Simulation summary

According to PBE+D3, GaAlSb2 in R3m ((0001) in-plane biaxial strain of +1%) has a strain energy of 2.034 meV per atom and a direction-averaged in-plane stress σip (positive for tension) of 1.090 GPa. According to PBEsol, Ba2BiTaO6 in R-3 (+2% uniaxial strain along [0001]) has a unit-cell edge length a of 6.052 Å, a unit cell dimension c of 14.94 Å, a mass per unit volume of 7.994 g/cc, a mean nearest-neighbour distance of 2.175 Å, a shortest bond length from O to its first coordination sphere of 1.998 Å and a distance from oxygen to the furthest atom in its first coordination sphere of 1.998 Å. According to PBEsol, CdTiH3F3 in Pmmm (+1.2% uniaxial strain along [010]) has a net magnetization of 0.0 Bohr magnetons per atom. According to PBE, InAlP2 in P3m1 has a cell volume per atom of 23 Å3/atom. At the r²SCAN level, a sheet of Al2SeS shows a computed E_gap of 2.3 eV. At the LDA level, Al2B4N5P in Cm shows a formation energy of -0.9 eV per atom. At the PBEsol level, EuCd2PSb in P3m1 (remark: doubtful) shows a D(E) averaged from about 0.2 eV below to about 0.2 eV above EF of 0.281 states/eV per atom and a degree of spin polarisation around EF of 80.71 %. According to HSE06@PBE, CdSnO2 in P4mm has a computed E_gap of 1.2 eV. At the vdW-DF2 level, MoSeTe in R3m shows a cell volume per atom of 26 Å3/atom. According to PET-MAD-S 1.6 (machine-learned potential), Sn2NF4I in Pmmm has a formation energy of -1.1 eV per atom. According to AM05, Ti3Nb2Ru5 in P2/m (+0.8% strain applied along the [100] axis) has a D(E) averaged from about 0.2 eV below to about 0.2 eV above EF of 0.728 states/eV per atom. At the rSCAN level, Pb3Hf2SnO9 in Pm (using the Pb3Ti2SnO9 cell parameters) (remark: doubtful) shows a hole effective mass mh* harmonically averaged over directions of 0.680 m_0. At the HSE06@PBE level, Ge2SeTe in Cm (applied [100]–[010] shear of +1.2%) (remark: doubtful: a label or description may not fit the structure that was computed) shows a computed direct band gap of 0.968 eV. At the PBE+D3(BJ) level, Sb2GaPAs2 in Imm2 shows a D(E) averaged from about 0.2 eV below to about 0.2 eV above EF of 0.265 states/eV per atom. At the r²SCAN level, SrGaAl2Si in P-3m1 (+1% uniaxial strain along [1-100]) shows a mean transverse strain ε_trans of -0.325 %. At the PBEsol level, AgCrS2 in C2/m (-2.4% biaxial strain in the (001) plane) shows a largest on-site spin moment of 2.573 Bohr magnetons, a strain energy of 10.48 meV per atom and a direction-averaged in-plane stress σip (positive for tension) of -3.624 GPa. Measurements on AgCrS2 (R3m) find an ordered moment of 2.66 μB (for Cr, at 1.5 K, by neutron diffraction, on a powder).